Computed values

At the DFT (PBEsol) level, Y2Ni4AlSi3 [P-4m2] shows a volume of 14.8 A^3/atom.
According to rVV10, monoclinic MoHfSe4 [Cm, No. 8] has a volume of 23.0 A^3/atom.
At the DFT (PBEsol) level, orthorhombic Mn3Co5 [Pmm2, No. 25] shows a volume of 10.0 A^3/atom.
At the SevenNet-l3i5 (machine-learned potential) level, orthorhombic Cr2B3 [Cmcm, No. 63] (under uniaxial strain of -1% in the [010] direction) shows a volume of 7.8 A^3/atom. As measured, unstrained Cr2B3 (Cmcm) has a volume of 8.10 Å³/atom (diffraction).
At the DFT (PBEsol) level, monoclinic ZnCd3Mg2Se6 [P2/m, No. 10] shows a volume of 21.4 A^3/atom.
At the DFT (PBEsol) level, trigonal Fe2MgBa3O9 [P-3m1, No. 164] shows a volume of 12.2 A^3/atom.
According to DFT (PBEsol), NaBe4As3 [P4/mmm] has a volume of 16.2 A^3/atom.
According to MACE-MPA-0+D3(BJ) (machine-learned potential), rhombohedral Sn6H12N3OP [R3m, No. 160] has a volume of 16.5 A^3/atom.
At the OFR2 level, orthorhombic AlCuAgNi [Pmmm, No. 47] shows a volume of 13.0 A^3/atom.
At the Stillinger-Weber (force field) level, wurtzite ZnSe [P63mc] shows a volume of 22.8 A^3/atom. In experiments on it, the volume is 22.39 Å³/atom (diffraction).
According to HSE06 hybrid DFT, monoclinic VNa2S2F [C2/m, No. 12] has a volume of 16.5 A^3/atom.
At the DFT (PBEsol) level, orthorhombic FeSc3O6 [Cmc21, No. 36] (remark: not the ground state) shows a volume of 10.9 A^3/atom.
According to r2SCAN meta-GGA, monoclinic CaSrN4 [C2, No. 5] (at 6 GPa) has a volume of 13.1 A^3/atom.
At the DFT (PBEsol) level, SrCaPb4O10 [P1] shows a volume of 15.1 A^3/atom.
At the MACE-MPA-0+D3(BJ) (machine-learned potential) level, monoclinic CdMg2I6 [C2/m, No. 12] shows a volume of 34.5 A^3/atom.
According to MS2, rhombohedral Al3Se2 [R-3m, No. 166] has a volume of 19.4 A^3/atom.